First-principles data

* 1T-SnSe₂ [P3̄m1]: DFT-LDA volume per atom 24.5 Å³/atom [experimental value: volume 25.64 Å³/atom (diffraction)]
* NbP2O6 [Pbca]: SevenNet-l3i5 (machine-learned potential) (remark: without LO-TO splitting) highest phonon wavenumber at q = 0 (without LO–TO splitting) 991 cm⁻¹
* MnVNP [Cc]: MACE-MPA-0 (machine-learned potential) frequency of the lowest Γ-point optical mode (negative values denote imaginary frequencies) 65.02 cm⁻¹
* F1 H2 La1 [P6/mmm], +0.8% uniaxial strain along [11-20]: SevenNet-0 (machine-learned potential) volume per atom 17.7 Å³/atom
* O2 Pb1 S1 Ti1 [Pmm2]: MACE-MPA-0 (machine-learned potential) (remark: doubtful: it relaxed to a cell whose proportions differ from the given one's by over 8%) volume per atom 17.3 Å³/atom
* matlockite PbFCl: GGA-PBEsol lattice parameter a 4.066 Å, c-axis length 7.185 Å, crystal density 7.317 g/cm^3, average nearest-neighbour interatomic distance 2.701 Å, min. Pb–1NN distance 2.522 Å, longest Pb–X distance (X = first-shell neighbor) 2.522 Å [experimental value: a = 4.106, c = 7.23 Å (matlockite, 299 K, X-ray diffraction), density 7.05 g/cm³ (tetragonal, 298 K)]
* Ca1 Si2 [P3̄m1], on the lattice of BaSi2: GGA-PBE (remark: doubtful: differences from other cells or methods may come from unequal k-meshes, smearings or other settings; without LO-TO splitting) highest phonon wavenumber at q = 0 (without LO–TO splitting) 345 cm⁻¹ [experimental value: unstrained Ca1 Si2 (layered Zintl phase, R-3m): highest zone-centre phonon 415 cm⁻¹ (powder, Raman spectroscopy)]
* SnGeSi4 [Cm]: r²SCAN E_form 0.18 eV per atom
* LaRu3Si2 [P6/mmm]: GGA-PBEsol E_form -0.65 eV per atom
* Pb2SnTiO6 [Fm-3m]: SevenNet-0 (machine-learned potential) isotropic shear modulus μ (Hill approximation) 65.77 GPa, polycrystalline Young's modulus (Hill) 174.1 GPa, relative total energy (P4/mmm phase taken as zero) -10.39 meV per atom
* Si2 Ta3 Zr1 [Pmc2₁]: GGA-PBEsol calculated bandgap 0.00 eV
* α-quartz SiO₂ [P3₂21], +3% biaxial strain in the (0001) plane, other dimensions held: HSE calculated bandgap 7.26 eV [experimental value: unstrained SiO2 (hexagonal, P3121): band gap 8.9 eV (direct)]
* Al2 Au1 [P3̄m1]: PET-OMat-S (machine-learned potential) isotropic shear modulus μ (Hill approximation) 41.29 GPa, polycrystalline Young's modulus (Hill) 108.5 GPa, C11 116.7 GPa, C12 64.95 GPa, C13 82.95 GPa, C33 238.4 GPa
* hexagonal ZnTe [P6₃mc]: GGA-PBEsol (remark: without LO-TO splitting) highest phonon wavenumber at q = 0 (without LO–TO splitting) 187 cm⁻¹ [experimental value: ZnTe (zinc blende, F-43m): highest zone-centre phonon 177 cm⁻¹ (single crystal, 300 K, off-resonance Raman)]
* ordered Sn₀.₂₅Ge₀.₇₅O₂ [P3m1], on the lattice of SnSi3O8: PBE0@PBE calculated bandgap 5.87 eV
* Ag1 Cu1 [Pm3̄m]: GGA-PBEsol E_form 0.12 eV per atom
* ordered W₀.₈Mo₀.₂N [Cm], at 4 GPa: GGA-PBE volume per atom 10.2 Å³/atom
* Fe7 Pd1 [Im3̄m]: WC net magnetic moment μ 2.11 μ_B/atom
* C15 YIr₂ [Fd3̄m], -0.5% biaxial strain in the (001) plane: GGA-PBEsol volume per atom 17.4 Å³/atom [experimental value: unstrained YIr2 (Fd-3m): volume 17.58 Å³/atom (diffraction)]
* In1 Na1 O1 [P4/mmm], -0.75% biaxial strain in the (001) plane: revTPSS density of states within about 0.2 eV of the Fermi energy 0.221 states/eV per atom, average band velocity magnitude at EF 5.495 10⁵ m/s
* wurtzite SiC, -1% uniaxial strain along [11-20]: GGA-PBEsol E_strained − E_unstrained 1.582 meV per atom, σ (uniaxial, tension positive) -4.874 GPa
* hexagonal InGaO3 [P63/mmc], +3% uniaxial strain along [0001], other dimensions held: DFT-LDA (remark: doubtful) orientationally averaged effective hole mass (harmonic average) 1.706 m_e
* TiNbN2 [C2/m], -1% biaxial strain in the (001) plane: GGA-PBEsol volume per atom 9.8 Å³/atom
* NiAs-type MoN [P6₃/mmc], +2.25% uniaxial strain along [0001], other dimensions held: SevenNet-l3i5 (machine-learned potential) E_strained − E_unstrained 11.34 meV per atom, σ (uniaxial, tension positive) 15.41 GPa